Task: estimate the GGA-PBEsol result for CsPbCl₂Br perovskite (P4/mmm, tetragonal).
Answer: atomic volume 37.2 Å^3/atom

Task: estimate the GGA-PBEsol result for Au₄NCl (I4̄m2, tetragonal).
Answer: atomic volume 17.8 Å^3/atom

Q: What does PET-OMat-S (machine-learned potential) give for GaAs (P6₃/mmc, hexagonal)?
A: The atomic volume is 19.7 Å^3/atom.
In the lab, GaAs (F-43m) shows a volume of 22.59 Å³/atom (diffraction).

Q: What does PET-MAD-S 1.6 (machine-learned potential) give for LiAgF4 (P21/c)?
A: The atomic volume is 13.0 Å^3/atom.

Q: What does SevenNet-0 (machine-learned potential) give for Mg₂Zn₃O₅ (R3m, rhombohedral) (-3% [0001] uniaxial strain)?
A: The atomic volume is 12.2 Å^3/atom.

Q: What does PET-OMAD-S (machine-learned potential) give for Sb3As (R-3m)?
A: The atomic volume is 27.7 Å^3/atom.

Q: What does GGA-PBE give for MoSn₂ (P6₂22, hexagonal)?
A: The atomic volume is 19.9 Å^3/atom.

Task: estimate the r2SCAN+D3(BJ)-ATM result for Ag₃Zn₃Ge₂ (Pmm2, orthorhombic).
Answer: atomic volume 16.3 Å^3/atom

Task: estimate the SCAN result for TaMoN₂ (P6̄m2, hexagonal).
Answer: atomic volume 10.4 Å^3/atom

Task: estimate the optB88-vdW result for α-Sn (Fd-3m) (at 6 GPa).
Answer: atomic volume 32.9 Å^3/atom
Experiment gives Sn (Fd-3m) at ambient pressure a volume of 34.19 Å³/atom (diffraction).

Q: What does GFN1-xTB (tight binding) give for PbGe9 (Imm2) (-4.5% uniaxial strain along [100])?
A: The atomic volume is 25.2 Å^3/atom.

Q: What does SevenNet-l3i5 (machine-learned potential) give for NdPt₅ (P6/mmm, hexagonal) (+1% [0001] uniaxial strain)?
A: The atomic volume is 18.9 Å^3/atom.
Experiment gives unstrained NdPt5 (P6/mmm) a volume of 18.12 Å³/atom (diffraction).

Task: estimate the SevenNet-l3i5 (machine-learned potential) result for Ba₂SrTi₃O₉ (Cm, monoclinic) (ε_biax = +2.25% in the (001) plane).
Answer: atomic volume 13.5 Å^3/atom

Q: What does MACE-MPA-0 (machine-learned potential) give for InLiO (P4̄2m, tetragonal)?
A: The atomic volume is 16.8 Å^3/atom.

Q: What does PET-OMAD-S (machine-learned potential) give for WTi₃Si₄ (Pmm2, orthorhombic) (ε_biax = -0.5% in the (010) plane)?
A: The atomic volume is 14.4 Å^3/atom.

Q: What does SCAN give for Heusler LiAg₂Sn?
A: The atomic volume is 17.9 Å^3/atom.
Experiment gives it a volume of 17.90 Å³/atom (293 K, diffraction).

Q: What does rSCAN give for GaBP₂ (R3m, rhombohedral)?
A: The atomic volume is 16.0 Å^3/atom.

Q: What does GGA-PBE give for pilsenite (Bi4Te3) (R-3m)?
A: The atomic volume is 36.0 Å^3/atom.
When Bi4Te3 (R-3m) is measured, the volume is 34.22 Å³/atom (diffraction).

Q: What does PET-MAD-S 1.6+D3(BJ) (machine-learned potential) give for wurtzite MgS (P6₃mc, hexagonal)?
A: The atomic volume is 22.4 Å^3/atom.
Experiment gives MgS (Fm-3m) a volume of 17.61 Å³/atom (diffraction).

Q: What does r²SCAN give for IrRhAl6 (P-6m2)?
A: The atomic volume is 14.3 Å^3/atom.

Q: What does GGA-PBEsol give for Hg₂STe (P3m1, trigonal) (ε_biax = +1% in the (0001) plane)?
A: The atomic volume is 30.2 Å^3/atom.

Task: estimate the RPBE result for B2 LiAu.
Answer: atomic volume 16.2 Å^3/atom

Q: What does DFT-LDA give for AgCuIn2 (Pmm2) (at 16 GPa)?
A: The atomic volume is 15.9 Å^3/atom.

Q: What does r²SCAN give for VTiCN (R3m)?
A: The atomic volume is 9.3 Å^3/atom.